Comparing methods with experiment: volume

C3H9AlCl2OSi (P21/c)
- calculated, r2SCAN+rVV10: 12.66 Å³/atom
- expt.: 13.44 Å³/atom (176 K, diffraction)

cubic double perovskite Ba2CaOsO6
- calculated, r²SCAN: 14.63 Å³/atom
- calculated, PBE: 15.03 Å³/atom
- calculated, rev-vdW-DF2: 14.69 Å³/atom
- expt.: 14.60 Å³/atom (diffraction)

C9H9Br3 (P-1)
- calculated, r2SCAN+rVV10: 11.53 Å³/atom
- expt.: 13.02 Å³/atom (150 K, diffraction)
- expt.: 12.06 Å³/atom (190 K, diffraction)
- expt.: 11.95 Å³/atom (154 K, diffraction)
- expt.: 11.92 Å³/atom (118 K, diffraction)

TlH2PO4 (P21/c)
- calculated, r²SCAN: 12.84 Å³/atom
- expt.: 13.16 Å³/atom (diffraction)
- expt.: 13.37 Å³/atom (300 K, diffraction)

BaZnP2O7 (P-1)
- calculated, PBE: 13.83 Å³/atom
- calculated, HSE06: 13.41 Å³/atom
- calculated, PBEsol: 13.03 Å³/atom
- expt.: 13.01 Å³/atom (diffraction)

(NH4)2Zn2P6O18·8H2O (P-1)
- calculated, r2SCAN+rVV10: 9.28 Å³/atom
- expt.: 9.66 Å³/atom (diffraction)

C20H20F6O4PS12 (P-1)
- calculated, r2SCAN+D3(BJ): 11.7 Å³/atom
- calculated, rVV10: 11.74 Å³/atom
- calculated, BEEF-vdW: 13.36 Å³/atom
- expt.: 12.20 Å³/atom (293 K, diffraction)

V2Te2O9 (P21/c)
- calculated, r²SCAN: 13.44 Å³/atom
- expt.: 13.28 Å³/atom (diffraction)

CeCr2Si2C (P4/mmm)
- calculated, PBE: 13.92 Å³/atom
- calculated, r²SCAN: 14.27 Å³/atom
- expt.: 14.20 Å³/atom (diffraction)

Ca2PtGe3 (P6/mmm)
- calculated, r2SCAN+rVV10: 21.53 Å³/atom
- calculated, r²SCAN: 21.83 Å³/atom
- expt.: 21.75 Å³/atom (diffraction)

Yb7Ni4InGe12 (P4/m)
- calculated, r²SCAN: 18.64 Å³/atom
- expt.: 18.43 Å³/atom (293 K, diffraction)

sarcopside-type Ni3(PO4)2 (P21/c)
- calculated, r2SCAN+U+rVV10: 10.53 Å³/atom
- calculated, PBEsol: 10.41 Å³/atom
- calculated, PET-OMat-S (machine-learned potential): 11.02 Å³/atom
- expt.: 10.65 Å³/atom (diffraction)

Na2SrP2S6·8H2O (C2/c)
- calculated, r2SCAN+rVV10: 12.39 Å³/atom
- expt.: 12.73 Å³/atom (223 K, diffraction)

C8H7BrO (Cc)
- calculated, r2SCAN+rVV10: 10.52 Å³/atom
- expt.: 11.18 Å³/atom (173 K, diffraction)

C4H7Al3FN2O12P3 (P-1)
- calculated, r2SCAN+rVV10: 11.68 Å³/atom
- expt.: 11.90 Å³/atom (293 K, diffraction)

La3Te4 (I-43d)
- calculated, HSE06: 31.91 Å³/atom
- calculated, PBEsol: 30.85 Å³/atom
- calculated, LDA: 30.14 Å³/atom
- expt.: 31.88 Å³/atom (diffraction)
- expt.: 31.79 Å³/atom (diffraction)